Calculated properties

- LaCoNiAs2 [I-4m2, #119], -3% uniaxial strain along [001]: PBEsol+SOC DOS within ~0.2 eV of EF 0.842 states/eV per atom, largest local magnetic moment (spin contribution) 0.375 Bohr magnetons, max. abs. orbital moment on a single atom 0.052 Bohr magnetons
- NbTaS3Te [P3m1], on the lattice of NbVS3Te: HSE06+D3(BJ) DOS within ~0.2 eV of EF 0.710 states/eV per atom
- In2Ga2N3As [P3m1, #156]: DFT-LDA DOS within ~0.2 eV of EF 0.094 states/eV per atom
- Ag3In [P6_3/mmc, #194]: HSEsol+SOC DOS within ~0.2 eV of EF 0.297 states/eV per atom
- Zr4GaO2S [P-6m2, #187], on the lattice of Zr4GaN2S: HSE06 hybrid DFT DOS within ~0.2 eV of EF 0.593 states/eV per atom
- Y4S [R-3m, #166]: optB88-vdW DOS within ~0.2 eV of EF 1.202 states/eV per atom
- tetragonal Mn3Ga, +2% uniaxial strain along [001], other dimensions held: optB88-vdW DOS within ~0.2 eV of EF 0.785 states/eV per atom, average electron speed at the Fermi level 2.839 10⁵ m/s, spin polarization around the Fermi energy -56.58 %, largest local magnetic moment (spin contribution) 2.994 Bohr magnetons [measured: unstrained Mn3Ga (I4/mmm): ordered moment = 3 μB (powder, for Mn, neutron diffraction)]
- TiNi2Si2 [I4/mmm, #139]: rev-vdW-DF2+SOC DOS within ~0.2 eV of EF 0.777 states/eV per atom
- MoTeS4 [P2/m], +2% biaxial strain in the (100) plane: r2SCAN meta-GGA DOS within ~0.2 eV of EF 0.176 states/eV per atom, spin polarization around the Fermi energy 99.87 %, largest local magnetic moment (spin contribution) 1.769 Bohr magnetons
- CoNiGe4 [R-3m], at 2.5 GPa: r2SCAN meta-GGA DOS within ~0.2 eV of EF 0.267 states/eV per atom
- Sc4PAsBiSb [P2/m, #10]: DFT (PBEsol) DOS within ~0.2 eV of EF 0.269 states/eV per atom
- NiGa2Al6 [P-62m]: AM05 DOS within ~0.2 eV of EF 0.227 states/eV per atom
- SrAgSn [Imm2]: HSEsol DOS within ~0.2 eV of EF 0.277 states/eV per atom
- WTaAl2 [Cmmm, #65]: rev-vdW-DF2 DOS within ~0.2 eV of EF 0.600 states/eV per atom, average electron speed at the Fermi level 5.474 10⁵ m/s
- Ru2B3 [P6_3/mmc, #194]: SCAN+rVV10 DOS within ~0.2 eV of EF 0.173 states/eV per atom
- CdO [Fm-3m], -2.4% uniaxial strain along [001]: r2SCAN-L DOS within ~0.2 eV of EF 0.142 states/eV per atom, total energy per atom referenced to zero strain 3.723 meV/atom, uniaxial stress σ (positive in tension) -3.791 GPa
- YZrBi [I4/mmm, #139]: DFT-LDA DOS within ~0.2 eV of EF 1.002 states/eV per atom
- NbCo2Ti [Fm-3m, #225]: DFT-LDA DOS within ~0.2 eV of EF 1.641 states/eV per atom, average electron speed at the Fermi level 2.826 10⁵ m/s, largest local magnetic moment (spin contribution) 0.000 Bohr magnetons
- MnCo7 [Fm-3m, #225]: vdW-DF-cx+SOC DOS within ~0.2 eV of EF 1.447 states/eV per atom, largest local magnetic moment (spin contribution) 2.578 Bohr magnetons, max. abs. orbital moment on a single atom 0.078 Bohr magnetons
- MoCo2 [Cmcm, #63], at 20 GPa: DFT-LDA DOS within ~0.2 eV of EF 1.047 states/eV per atom
- TaPt2Cu [Pmmm]: HSE06 hybrid DFT DOS within ~0.2 eV of EF 0.360 states/eV per atom, average electron speed at the Fermi level 7.430 10⁵ m/s
- CdSn3O4 [Amm2, #38]: r2SCAN+rVV10 DOS within ~0.2 eV of EF 0.037 states/eV per atom
- MoTiSe2Te2 [P2/m, #10], on the lattice of HfTiSe2Te2: MS0 DOS within ~0.2 eV of EF 0.348 states/eV per atom, spin polarization around the Fermi energy 66.71 %, largest local magnetic moment (spin contribution) 2.015 Bohr magnetons
- VMoN [P31m, #157]: OFR2 DOS within ~0.2 eV of EF 0.783 states/eV per atom
- YRuIr [Imma], -3% biaxial strain in the (001) plane: OFR2 DOS within ~0.2 eV of EF 0.921 states/eV per atom
- Hf2Si [I4/mcm], +2% uniaxial strain along [110]: HSE06 hybrid DFT DOS within ~0.2 eV of EF 0.334 states/eV per atom, total energy per atom referenced to zero strain 5.469 meV/atom, uniaxial stress σ (positive in tension) 4.644 GPa
- SrPdP [I4_1md, #109], -1.5% uniaxial strain along [100]: DFT-LDA DOS within ~0.2 eV of EF 0.411 states/eV per atom, total energy per atom referenced to zero strain 1.460 meV/atom, uniaxial stress σ (positive in tension) -1.451 GPa
- MoCoSi [P-62m, #189]: HSE06 hybrid DFT (remark: doubtful: the average over energy may be far from the value at the Fermi level itself, and can even change the other way) DOS within ~0.2 eV of EF 0.408 states/eV per atom
- V3PtN [Pm-3m, #221]: r2SCAN meta-GGA DOS within ~0.2 eV of EF 0.882 states/eV per atom, G_VRH 117.0 GPa, Young's modulus (Voigt–Reuss–Hill average) 306.5 GPa, elastic tensor component C11 438.7 GPa, elastic tensor component C12 183.0 GPa, elastic tensor component C44 110.3 GPa
- InB3Sb2As2 [Amm2, #38], -4.5% biaxial strain in the (001) plane: r2SCAN+D3(BJ)-ATM DOS within ~0.2 eV of EF 0.190 states/eV per atom, total energy per atom referenced to zero strain 41.83 meV/atom, average in-plane stress (tensile positive) -8.200 GPa
- ZrRhPtIn [I-4m2, #119]: vdW-DF3-opt2 DOS within ~0.2 eV of EF 0.493 states/eV per atom, average electron speed at the Fermi level 2.171 10⁵ m/s
- RuPdNi2 [P4/mmm, #123], on the lattice of MnPdNi2: DFT-LDA DOS within ~0.2 eV of EF 1.519 states/eV per atom, average electron speed at the Fermi level 2.890 10⁵ m/s, largest local magnetic moment (spin contribution) 0.000 Bohr magnetons